Simulation summary

According to PBEsol, the (10-10) face of ordered CuGa0.5Al0.5O2 (space group P-3m1) (12.6 Å thick film) has an electron affinity χ of 4.06 eV.

According to PBE, Bi at the Ti position in ordered Hf0.25Zr0.5Ti0.25O2 (space group Pm) (substituted fraction x = 1/4) has a ΔE_sub of 6.33 eV.

According to PBE0@PBE, the (010) face of orthorhombic MgSiN2 (9.7 Å thick film) has a calculated direct gap E_g,dir of 5.195 eV. When MgSiN2 (Pna21) is measured, the smallest direct gap is 6.35 eV (film, optical transmittance).

At the PBE level, CrMnSb2 (space group P-3m1) shows a near-Fermi-level density of states (DOS, window half-width ≈ 0.4 eV) of 0.617 states/eV per atom, a near-E_F spin polarization of 10.11 % and a maximum local spin moment of 3.160 Bohr magnetons.

At the AM05 level, the (0001) face of MnZn3 (space group P6_3/mmc) (8.7 Å thick film) shows a magnetization M of 0.91 μB per atom.

At the PBEsol level, chalcopyrite BeSiAs2 shows a volume per atom of 18.8 Å^3/atom.

According to PBE, Mg at the Ag position in AgCdVO4 (space group Pnma) (substituted fraction x = 1/4) (remark: doubtful: the moment doesn't fit the electron count, so bands are partly filled on this k-mesh) has a net spin magnetic moment per cell of 0.668 Bohr magnetons and a maximum local spin moment of 0.317 Bohr magnetons.

According to PBEsol, neutral As on the P site in ordered GaP0.4As0.6 (space group Cm) (30-site supercell, all Δμ = 0 relative to the elemental phases) has a ΔE_f of 0.18 eV.

At the PBEsol level, C at the N position (next to 6 Hf) in Hf2Zr2N3 (space group R3m) (substituted fraction x = 1/12) shows an a of 3.190 angstrom, a lattice parameter c of 31.66 angstrom, an average nearest-neighbor distance at the 6-coordinate dopant site of 2.250 angstrom and an atomic volume change ΔΩ/Ω_0 of 0.524 %.

At the PBE level, the (110) face of CsCl-type MgAu (14.0 Å thick film) shows a specific surface energy of 0.81 J/m².

At the SCAN level, Mg2SnPBr3 (space group P4/mmm) shows a volume per atom of 25.5 Å^3/atom.

At the LDA level, the (010) face of TiMoSi2 (space group P2_1/m) (5.9 Å thick film) shows a near-Fermi-level density of states (DOS, window half-width ≈ 0.2 eV) of 0.791 states/eV per atom.